Computed values

Within PBEsol+D3, orthorhombic MgHg2Zn3Te6 (Pmm2) (at p = 4 GPa) is found to have a directional harmonic mean hole mass ⟨1/m_h*⟩⁻¹ of 0.203 m0.
Within r2SCAN, orthorhombic Ge5C (Fmmm) is found to have an electronic density of states near the Fermi level (within about 0.4 eV) of 0.160 states/eV per atom.
Within r2SCAN, cubic Pd2Si (Fm-3m) is found to have an electronic density of states near the Fermi level (within about 0.2 eV) of 0.571 states/eV per atom and a ⟨v_F⟩ of 5.901 10⁵ m/s.
Within PBEsol+DMFT, hexagonal Sc3NiCu2Al3 (P-62m) is found to have a max. long-lived d moment (PM state) of 0.029 μ_B, a largest instantaneous d-shell moment m_inst of 0.947 μ_B and a QP mass enhancement of 1.020.
orthorhombic Zn3P2O8 (Cmce) was studied in PET-OMat-S (machine-learned potential), where its volume per atom equals 11.9 A^3/atom. In experiments on Zn3P2O8 (C2/c), the volume is 12.80 Å³/atom (diffraction).
Within PET-OMat-S (machine-learned potential), monoclinic Zr3PdNi3As4 (Pm) is found to have a lowest optical-branch frequency at the BZ center (negative for an imaginary mode) of 87.25 cm-1.
tetragonal Co6SiSb (P4/mmm) ([001] axis strained uniaxially by -1.5%) was studied in PBEsol, where its volume per atom equals 11.1 A^3/atom.
As2S3 (P-1) (+1% uniaxial strain along [010]) was studied in r2SCAN+D3(BJ), where its directional harmonic mean hole mass ⟨1/m_h*⟩⁻¹ equals 1.387 m0, its ΔE vs. the undeformed cell equals 0.122 meV per atom and its uniaxial stress (+ tensile, − compressive) equals 0.224 GPa.
Within AM05, trigonal PdAg2Cu3Sn6 (P3m1) is found to have an electronic density of states near the Fermi level (within about 0.4 eV) of 0.356 states/eV per atom.
trigonal CrSCl (P3m1) was studied in HLE17, where its largest local spin magnetic moment μ_spin equals 3.376 μ_B.
hexagonal NiZn2In (P63/mmc) was studied in PET-OMat-S (machine-learned potential), where its volume per atom equals 16.1 A^3/atom.
HfZrTiSiSe8 (I-4) was studied in PBEsol, where its mass density equals 6.174 g cm⁻³, its ⟨d_NN⟩ equals 2.448 Å, its lattice parameter along the a axis equals 6.261 Å, its c-axis lattice parameter equals 13.41 Å and its average distance from the Se site to its first coordination shell equals 2.548 Å.
Ga4AlAs5 (I-4) was studied in PBEsol, where its ΔH_f equals -0.33 eV per atom.
Within r2SCAN+rVV10, VSn2PtTe8 (P-3m1) is found to have a mass density of 7.210 g cm⁻³, a ⟨d_NN⟩ of 2.839 Å, a lattice parameter along the a axis of 4.074 Å, a c-axis lattice parameter of 24.10 Å and a ⟨d_NN⟩ (Te site, 3-fold coordination) of 2.841 Å.
trigonal MnPdPtO6 (P-31m) was studied in rev-vdW-DF2 (remark: not the ground state), where its net spin moment equals 0.33 μB per atom.
cubic K2TeBr6 (Fm-3m) (-3% uniaxial strain along [001]) was studied in HSE06, where its mass density equals 3.566 g cm⁻³, its ⟨d_NN⟩ equals 2.942 Å, its shortest Br nearest-neighbour distance equals 2.687 Å, its maximum distance from Br to its first-shell neighbors equals 2.699 Å and its strain averaged over the two transverse directions equals 1.157 %.
orthorhombic Ni3O2 (Cmcm) was studied in SOGGA, where its net spin moment equals 0.45 μB per atom.
Pt4CoNiCu8 (P2/m) was studied in r2SCAN, where its electronic density of states near the Fermi level (within about 0.4 eV) equals 0.484 states/eV per atom, its degree of spin polarisation around E_F equals -27.87 % and its largest local spin magnetic moment μ_spin equals 1.959 μ_B.
orthorhombic Be8ZrTa3 (Fmmm) was studied in r2SCAN, where its electronic density of states near the Fermi level (within about 0.4 eV) equals 0.342 states/eV per atom, its G_H equals 139.9 GPa, its E_VRH equals 326.4 GPa, its Poisson's ratio ν_H in the Hill approximation equals 0.166, its longitudinal sound speed in the polycrystalline material equals 6.512 km/s and its v_t (polycrystal) equals 4.121 km/s.
Within r2SCAN, cubic MnHg3Se4 (P-43m) (antiferromagnetic order between adjacent (001) planes) is found to have a net spin moment of 0.00 μB per atom.
tetragonal CoPt2Pd5 (I4/mmm) was studied in MACE-MPA-0 (machine-learned potential) (remark: without LO-TO splitting), where its highest optical phonon frequency at Γ equals 206 cm-1.
Within PBEsol+DMFT, rhombohedral Rh4CuAl3 (R-3m) ([1-100] axis strained uniaxially by -0.5%) is found to have a theoretical energy band gap of 0.00 eV.
Within PBEsol, chalcopyrite ZnSiAs2 (I-42d) (+3.6% uniaxial strain along [001]) is found to have a directional harmonic mean hole mass ⟨1/m_h*⟩⁻¹ of 0.144 m0, a ΔE vs. the undeformed cell of 6.736 meV per atom and a uniaxial stress (+ tensile, − compressive) of 2.942 GPa.
TaMn2Ga (P4/mmm) was studied in r2SCAN, where its ΔH_f equals -0.12 eV per atom.
trigonal CoAu2NiIn (P3m1) (lattice parameters set to CoAu2AgIn values) was studied in PBEsol, where its theoretical energy band gap equals 0.00 eV.
orthorhombic ZnHF (Pmn21) (lattice parameters set to MgHF values) was studied in TASK, where its theoretical energy band gap equals 3.30 eV.
orthorhombic Ta3MoSi2 (Fmm2) was studied in r2SCAN, where its lattice parameter along the a axis equals 5.045 Å, its b-axis length equals 8.609 Å, its c-axis lattice parameter equals 8.655 Å, its mass density equals 12.28 g cm⁻³ and its ⟨d_NN⟩ equals 2.580 Å.
Within PET-MAD-S 1.6 (machine-learned potential), rhombohedral GaAl3BP5 (R3m) is found to have an elastic constant C44 of 49.87 GPa, a Poisson's ratio ν_H in the Hill approximation of 0.247, an estimated Vickers hardness (empirical correlation) of 8.239 GPa, a longitudinal sound speed in the polycrystalline material of 7.608 km/s, a v_t (polycrystal) of 4.412 km/s and a Debye temperature from elastic constants of 548.8 K.
CdZn4S2Se3 (Imm2) (-2% biaxial strain in the (100) plane) was studied in PET-OMat-S (machine-learned potential), where its ΔE vs. the undeformed cell equals 6.486 meV per atom and its direction-averaged in-plane stress σ_ip (positive for tension) equals -2.242 GPa.
hexagonal YRu2Cd3 (P6/mmm) (at p = 5 GPa) was studied in r2SCAN+D3(BJ), where its electronic density of states near the Fermi level (within about 0.2 eV) equals 0.895 states/eV per atom.
Within rSCAN, tetragonal Cu2CdSiSe4 (I-42m) is found to have a theoretical energy band gap of 0.72 eV.
monoclinic Pd2GaS3 (Cm) was studied in MACE-MPA-0 (machine-learned potential), where its bulk modulus B equals 66 GPa.